Computed values

formula & symmetry & system & expt. & method & remark & result \\
\hline
ScGaAlN3 & P3m1 & +5.4% shear strain between [0001] and [11-20] & - & PBEsol & without LO-TO splitting & maximum zone-center phonon frequency (no LO-TO splitting) 709 1/cm \\
Nb7Cu & I4/mmm & +1.8% shear strain between [001] and [100] & - & r2SCAN & - & mean nearest-neighbour distance 2.786 Å; shortest Cu–neighbor distance in the first coordination shell 2.798 Å; longest center-to-vertex distance in the Cu coordination polyhedron 2.833 Å \\
Pb2Cu2ZnO2S2 & I4/mmm & - & - & r2SCAN & - & volume per atom 15.9 Å³ per atom \\
WSi & P4/nmm & - & - & PBEsol & - & bulk elastic modulus 255 GPa \\
Mg2Sc6O & Fm-3m & -3% biaxial strain in the (110) plane & - & r2SCAN & - & density of states within about 0.2 eV of the Fermi energy 0.921 states/eV per atom; energy relative to the unstrained structure 18.48 meV per atom; half-trace of the in-plane stress tensor (compression negative) -4.948 GPa \\
C8H10 & P2_1/c & at 2 GPa & - & OFR2 & - & conduction-band effective mass 1.92 m_e \\
BaLaNO & R3m & -2.4% biaxial strain in the (0001) plane & - & DD-r²SCANH & - & calculated lowest direct band-gap energy E_dir 1.963 eV \\
V3Mn2ReCo3Pt3 & P-1 & +0.75% biaxial strain in the (100) plane & - & r2SCAN & doubtful & density of states within about 0.4 eV of the Fermi energy 0.710 states/eV per atom; spin polarisation near the Fermi level -39.09 %; maximum local spin moment 3.589 Bohr magnetons; energy relative to the unstrained structure 1.797 meV per atom; half-trace of the in-plane stress tensor (compression negative) 2.730 GPa \\
AsAlNSb & P3m1 & - & - & r2SCAN & doubtful & index of refraction at 589 nm 3.532 \\
RhSn2 & Fm-3m & - & - & PBEsol & - & density of states within about 0.2 eV of the Fermi energy 0.396 states/eV per atom; mean carrier speed at the Fermi energy 8.148 10⁵ m/s; shear modulus (VRH average) 34.03 GPa; aggregate Young's modulus Y (VRH) 92.91 GPa; c11 164.7 GPa; c12 89.88 GPa \\
Hf3TeSeS4 & - & freestanding sheet & - & PBEsol & - & IP 5.67 eV \\
calcium astatide (CaAt2) & P-3m1 & - & - & PET-MAD-S 1.6+D3(BJ) (machine-learned potential) & - & bulk elastic modulus 14 GPa \\
Hf6SnBi2 & P-62m & +1.5% uniaxial strain along [0001] & - & r2SCAN & - & volume per atom 22.9 Å³ per atom \\
Al2Ti2O7 & C2/m & - & - & HSE06+BSE & - & binding energy of the lowest zero-momentum exciton 1.165 eV; lowest dipole-allowed exciton energy 3.749 eV; n at 589 nm including e–h interaction 2.057 \\
Zn2Sb2O7 & C2/m & +1.2% uniaxial strain along [001] & - & HSE06 & - & longest center-to-vertex distance in the Sb coordination polyhedron 2.013 Å; mean strain normal to the load axis -0.429 % \\
CeNF & R-3m & +3.6% shear strain between [1-100] and [0001] & - & HSE06 & doubtful & mh* (harmonic average over directions) 1.178 m_e \\
PuPt & R-3m & - & PuPt (Cmcm): saturation moment per atom = 0.11 μB (magnetisation) & HLE17 & not the ground state & net magnetic moment μ 3.40 Bohr magnetons per atom \\
SrYZn2Ga2 & P-3m1 & - & - & SevenNet-l3i5 (machine-learned potential) & - & volume per atom 22.8 Å³ per atom \\
Cd6Rh2Pt & P-3m1 & - & - & r2SCAN & - & density of states within about 0.2 eV of the Fermi energy 0.374 states/eV per atom \\
Rh5Cu3 & Cmmm & - & - & PBEsol & - & ΘD (elastic) 407.3 K \\
Ta2W3Mo2 & R-3m & +2% biaxial strain in the (0001) plane & - & HSE06 & - & density of states within about 0.2 eV of the Fermi energy 0.338 states/eV per atom; energy relative to the unstrained structure 15.91 meV per atom; half-trace of the in-plane stress tensor (compression negative) 7.810 GPa \\
Mn2Co3Au3 & Pmmm & on the lattice of Mn2Pd3Au3 & - & SOGGA11 & - & density of states within about 0.2 eV of the Fermi energy 1.160 states/eV per atom; spin polarisation near the Fermi level -67.06 %; maximum local spin moment 3.727 Bohr magnetons \\
TiMoCN & R3m & - & - & PBEsol & - & volume per atom 9.8 Å³ per atom \\
t-zirconium oxide & - & +1.5% shear strain between [001] and [110] & - & GLLB-SC & - & conduction-band effective mass 1.03 m_e \\
Sr2Cu3O5 & Immm & - & - & BEEF-vdW & doubtful: it includes the strain energy of another functional's geometry & heat of formation -1.48 eV/atom \\
BaHfSn2O6 & P4mm & - & - & MACE-MPA-0 (machine-learned potential) & - & lowest q = 0 optical phonon frequency ν_opt (minus sign if imaginary) -128.2 1/cm \\
tetragonal InTe & I4/mcm & - & InTe (Fm-3m): volume = 29.22 Å³/atom (diffraction) & PET-OMat-S (machine-learned potential) & - & volume per atom 33.8 Å³ per atom \\
TaReS2Se2 & - & freestanding sheet & - & MVS & doubtful & IP 6.15 eV \\
NbAs6O12 & R-3 & - & - & PBEsol & - & density of states within about 0.4 eV of the Fermi energy 0.242 states/eV per atom \\
Ni5Al6 & Immm & +2% biaxial strain in the (001) plane, other dimensions held & - & PET-OMat-S (machine-learned potential) & - & energy relative to the unstrained structure 10.25 meV per atom; half-trace of the in-plane stress tensor (compression negative) 6.101 GPa \\
FeIrNi6 & P4/mmm & - & - & HSE06 & doubtful & heat of formation -0.12 eV/atom \\
MoPt5 & P-62m & - & - & HSE06 & doubtful: it includes the strain energy of another functional's geometry & heat of formation -0.19 eV/atom \\